Calculated properties

Task: estimate the r2SCAN result for a Cs substitutional on Ba in Ba$_{2}$WInO$_{6}$ [Fm$\bar{3}$m, No. 225] (1 out of 8).
Answer: density of states N(E) averaged over approximately E$_{F}$ ± 0.4 eV 0.550 states/eV per atom

Task: estimate the LDA result for neutral antisite Ag on the Au sublattice in Pd$_{5}$Au$_{2}$Ag [Pbam, No. 55] (32-atom simulation cell).
Answer: density of states N(E) averaged over approximately E$_{F}$ ± 0.4 eV 1.126 states/eV per atom

Task: estimate the PBEsol result for a Si substitutional on Sn in NiAs-type SnCu (1 out of 16).
Answer: density of states N(E) averaged over approximately E$_{F}$ ± 0.4 eV 0.338 states/eV per atom

Q: What does PBEsol give for the (010) surface plane of Hf$_{2}$CuGe [P2$_{1}$/m, No. 11] (5.6 Å slab)?
A: The density of states N(E) averaged over approximately E$_{F}$ ± 0.2 eV is 0.849 states/eV per atom.

Q: What does HISS give for a 2D form of SbS$_{2}$ [C2/m, No. 12] (1-layer slab)?
A: The electron affinity (EA) is 3.73 eV.

Q: What does MACE-MPA-0 (machine-learned potential) give for ScMg$_{2}$Cu$_{2}$ [P$\bar{1}$, No. 2]?
A: The mean atomic volume is 18.7 A^3/atom.

Task: estimate the PBEsol+U result for a Sn substitutional on Cr in MnZnCr$_{4}$S$_{8}$ [I$\bar{4}$m2, No. 119] (1 out of 8) (remark: doubtful: the moment doesn't fit the electron count, so bands are partly filled on this k-mesh).
Answer: net spin magnetisation per cell 11.11 Bohr magnetons and highest spin magnetic moment among all atomic sites 4.464 Bohr magnetons

Q: What does PBEsol give for a neutral S-site vacancy in BaHfS$_{3}$ [R$\bar{3}$c, No. 167] (30-atom host supercell, chemical potentials taken from the elemental phases)?
A: The defect formation enthalpy ΔH$_{f}$ is 3.20 eV.

Task: estimate the HSE06 result for the (100) surface of NiSn4 [P4/nbm] (9.4 Å film).
Answer: electron work function 4.35 eV

Task: estimate the r2SCAN result for an Ag substitutional on Cd in Cd$_{2}$Zn$_{3}$O$_{5}$ [Imm2, No. 44] (1 out of 6).
Answer: energy of substitution 2.94 eV

Q: What does r2SCAN+D3(BJ) give for a 2D form of CaSn$_{2}$O$_{3}$ [Pnma, No. 62] (number of layers: 2)?
A: The cleavage energy E$_{cl}$ is 0.41 J/m2.

Task: estimate the HSE06 result for substitutional Ge on the Ru site (GeRu) in Ba2LaRuO6 [R-3, #148] (1 in 4) (remark: not the ground state).
Answer: computed largest gap near E$_{F}$ 1.694 eV, computed HOMO-LUMO energy gap ΔE$_{HL}$ 0.000 eV, net spin magnetisation per cell 8 Bohr magnetons and highest spin magnetic moment among all atomic sites 1.989 Bohr magnetons

Task: estimate the PET-OMAD-S (machine-learned potential) result for CuPtSb [F$\bar{4}$3m, No. 216].
Answer: lowest optical phonon frequency at Γ (imaginary shown as negative) 137.3 cm^-1

Task: estimate the r2SCAN+rVV10 result for a Ga substitutional on Si (site 4 of 6) in Si$_{8}$CGe$_{7}$ [Pmm2, No. 25] (1 out of 16).
Answer: energy of substitution 0.57 eV

Task: estimate the LAK result for Cd$_{4}$Se$_{2}$STe [Cm, No. 8].
Answer: effective mass of electrons 0.13 m₀

Q: What does SevenNet-l3i5 (machine-learned potential) give for galena (PbS) [Fm-3m]?
A: The mean atomic volume is 27.1 A^3/atom.
In experiments on PbS (Fm-3m), the volume is 26.15 Å³/atom (diffraction).

Task: estimate the PBEsol result for the (010) surface plane of Pb$_{5}$SnS$_{6}$ [C2/m, No. 12] (12.5 Å slab).
Answer: electron affinity (EA) 3.46 eV

Q: What does r2SCAN give for a 2D form of Hf$_{2}$TiSe$_{2}$Te$_{4}$?
A: The electron work function is 5.08 eV.

Q: What does PBEsol give for the (110) surface plane of Ba$_{2}$SrCa [P4mm, No. 99] (16.9 Å slab)?
A: The computed band gap E$_{g}$ is 0.00 eV.

Q: What does GAM give for MnCoPtAl [F$\bar{4}$3m, No. 216] (remark: doubtful: it includes the strain energy of another functional's geometry)?
A: The formation energy is -0.54 eV atom⁻¹.

Q: What does r2SCAN give for the (100) surface of YRuO3 [Pnma] (11.6 Å film)?
A: The ionization energy is 4.29 eV.

Q: What does WC give for neutral Li in an interstitial position in AgCd$_{3}$PS$_{6}$ [Cc, No. 9] (44-atom host supercell, chemical potentials taken from the elemental phases) (remark: doubtful: it includes the strain energy of another functional's geometry)?
A: The defect formation enthalpy ΔH$_{f}$ is -0.85 eV.

Task: estimate the r2SCAN result for a neutral Ge-site vacancy in Heusler LiNi$_{2}$Ge [Fm$\bar{3}$m, No. 225] (32-atom simulation cell).
Answer: density of states N(E) averaged over approximately E$_{F}$ ± 0.4 eV 0.565 states/eV per atom

Task: estimate the PBEsol result for Ba$_{2}$HgAsBi [Cmc2$_{1}$, No. 36].
Answer: mean atomic volume 34.5 A^3/atom

Task: estimate the PET-OMat-S (machine-learned potential) result for NbCo$_{4}$Ag [F$\bar{4}$3m, No. 216].
Answer: G$_{Hill}$ 70.94 GPa, VRH-averaged elastic modulus E 186.8 GPa, elastic constant C$_{11}$ 249.1 GPa, elastic constant C$_{12}$ 129.8 GPa, elastic constant C$_{44}$ 79.62 GPa and Poisson's ratio (Voigt–Reuss–Hill average) 0.316

Task: estimate the PBEsol+DMFT result for a Li substitutional on Ge in A15 Nb$_{3}$Ge [Pm$\bar{3}$n, No. 223] (doped with 25% lithium).
Answer: largest long-lived d-shell local moment in the paramagnetic state 0.139 Bohr magnetons and max. d-shell μ$_{inst}$ 1.739 Bohr magnetons

Q: What does LDA give for the (110) surface of V3SiC [Cmcm] (11.5 Å film) (remark: doubtful: it includes the strain energy of another functional's geometry)?
A: The surface energy is 3.43 J/m2.

Task: estimate the LDA result for InSn$_{5}$GaBi [P4/mmm, No. 123] (remark: doubtful: it includes the strain energy of another functional's geometry).
Answer: mixing enthalpy with respect to P4/mmm In$_{6}$GaBi and P4/mmm Sn$_{6}$GaBi 6.165 meV/atom

Q: What does HSEsol give for the (110) surface of Gd2Ge2O7 [C2/m] (11.1 Å film)?
A: The computed band gap E$_{g}$ is 5.14 eV.

Q: What does r2SCAN give for Sc$_{2}$Pd$_{8}$Te [P4/mmm, No. 123]?
A: The density of states N(E) averaged over approximately E$_{F}$ ± 0.4 eV is 0.292 states/eV per atom.

Task: estimate the PBEsol result for the (010) surface plane of AuCuF$_{6}$ [P2$_{1}$/c, No. 14] (11.0 Å slab).
Answer: computed band gap E$_{g}$ 0.00 eV

Task: estimate the HSE06 result for a neutral Pt vacancy in Pt2Pd7 [P-31m] (27-atom cell, Pd-rich) (remark: doubtful: it includes the strain energy of another functional's geometry).
Answer: defect formation enthalpy ΔH$_{f}$ 1.26 eV